Calculated properties

Calculations on HfTa2C2Si (space group P-3m1, trigonal) with WC yield a computed band gap of 0.00 eV.
Calculations on Si5Ge2CSn2 (space group Imm2, orthorhombic) (external pressure of 1.5 GPa) with GGA-PBEsol yield a computed band gap of 0.00 eV.
In experiments on InP (P63mc), the band gap is 1.42 eV (nanostructure, 300 K, photoluminescence). With optB88-vdW, we obtain for wurtzite indium(III) phosphide (space group P63mc, hexagonal) a computed band gap of 0.37 eV.
With r2SCAN+D3(BJ), we obtain for AsTe (space group P63/mmc, hexagonal) (NiAs-type starting geometry) a computed band gap of 0.00 eV.
With HSE06@PBE, we obtain for PZO (PbZrO3) (space group Cmcm, orthorhombic) a computed band gap of 3.13 eV.
Calculations on SnSiS4 (space group P-4m2) with HSEsol yield a computed band gap of 2.29 eV.
Experimentally, GaPO4 (P3121) has a band gap of 7.1 eV. Calculations on gallium orthophosphate (GaPO4) (space group I-4, tetragonal) with HSE06@PBE yield a computed band gap of 6.75 eV.
In the lab, La2O3 (P-3m1) shows a band gap of 5.4 eV. With GW (G₀W₀@PBE), we obtain for hexagonal lanthana a computed band gap of 5.66 eV.
With GGA-PBEsol, we obtain for the iridium cobalt silicide IrCoSi2 (space group P21, monoclinic) (under biaxial strain of +1% in the (001) plane, other dimensions fixed) a computed band gap of 0.00 eV.
With GGA-PBEsol, we obtain for GaBNP (space group P-6m2, hexagonal) (at the lattice parameters of AlBNP) (remark: doubtful: the gap is so narrow that the bands may be crossed or inverted) a computed band gap of 0.06 eV.
As measured, unstrained Zr3Al3C5 (P63/mmc) has a band gap of 0 eV (metallic, no gap). With revTPSS, we obtain for Zr3Al3C5 (space group P63/mmc) (+2% biaxial strain in the (0001) plane) a computed band gap of 0.00 eV.
Calculations on SrZrPt4 intermetallic (space group F-43m, cubic) (biaxial ε∥ = +1.5%, (110) plane) with GGA-PBEsol yield a computed band gap of 0.00 eV.